{"compound": "Ga2Al2SbPAs2", "space_group": "Aem2, orthorhombic", "system": "under biaxial strain of -1.5% in the (010) plane", "method": "MACE-MPA-0 (machine-learned potential)", "V/N [Å³ per atom]": 23.7}
{"compound": "strontium manganese trioxide", "space_group": "P6_3/mmc, hexagonal", "system": "ferromagnetic configuration", "method": "PBE+U", "magnetization M [μ_B/atom]": 0.60}
{"compound": "rhombohedral tetraaluminium tricarbide", "system": "under biaxial strain of -1.5% in the (0001) plane", "observed": "unstrained Al4C3 (R-3m): highest zone-centre phonon = 864.4 cm⁻¹ (powder, Raman)", "method": "PBE", "remark": "without LO-TO splitting", "highest phonon wavenumber at q = 0 (without LO–TO splitting) [cm⁻¹]": 842}
{"compound": "Cd6Se5Te", "space_group": "R3", "system": "-1% uniaxial strain along [0001]", "method": "LDA", "average strain perpendicular to the loading direction [%]": 0.325}